Q: What does MACE-MPA-0 (machine-learned potential) give for HgZnSeS [Cc] (+1.2% uniaxial deformation along [010])?
A: The volume is 25 Å³ per atom.

Task: estimate the DFT-PBEsol result for YCuS2 [P2/m].
Answer: volume 20 Å³ per atom
As measured, YCuS2 (Pnma) has a volume of 21.06 Å³/atom (diffraction).

Task: estimate the PBEsol+D3 result for γ-H4NBr [P4/nmm] (ε = +1.5% along [100], all other strain components zero).
Answer: lowest optical phonon at the zone centre (negative if imaginary) 77.09 cm⁻¹

Q: What does DFT-r2SCAN give for V4CrNi intermetallic [P4/mmm] (remark: without LO-TO splitting)?
A: The top optical phonon is 313 cm⁻¹.

Task: estimate the DFT-r2SCAN result for Mg3RuNi2In3 intermetallic [P-62m].
Answer: volume 17 Å³ per atom

Q: What does HISS give for In3PAsSb [P3m1]?
A: The theoretical smallest direct gap is 0.274 eV.

Q: What does DFT-PBEsol give for silver gold zinc chloride (AgAuZnCl4) [I-4] (remark: doubtful: the cell and its end members may not have kept one structure)?
A: The energy of mixing from Ag2ZnCl4 and Au2ZnCl4 in the I-4 structure is -1.339 meV/atom.

Q: What does DFT-r2SCAN give for zinc-blende InP [F-43m] (+1.2% shear strain between [110] and [001])?
A: The mean distance to the nearest neighbour is 2.552 Å, the shortest distance from P to its first shell of neighbours is 2.552 Å and the longest distance from P to its first shell of neighbours is 2.562 Å.

Q: What does PBEsol+DMFT give for half-Heusler LuNiSb?
A: The largest lasting moment of a d shell in the paramagnet is 0.023 μB and the largest instantaneous moment of a d shell is 0.947 μB.

Task: estimate the SevenNet-0 (machine-learned potential) result for cesium potassium sulfide (CsKS2) [Imm2].
Answer: bulk modulus 14 GPa

Q: What does AM05 give for Mg4RhCu [I422] (remark: doubtful: it includes the strain energy of another functional's geometry)?
A: The energy of formation is -0.2 eV per atom.

Q: What does r2SCAN+D3(BJ) give for silver gold sulfide (AgAuS2) [C2/m] (-1% uniaxial deformation along [100])?
A: The lattice constant a is 7.450 Å, the lattice constant b is 3.523 Å, the lattice constant c is 6.637 Å, the density is 7.697 g/cm³, the mean distance to the nearest neighbour is 2.394 Å and the shortest distance from Ag to its first shell of neighbours is 2.446 Å.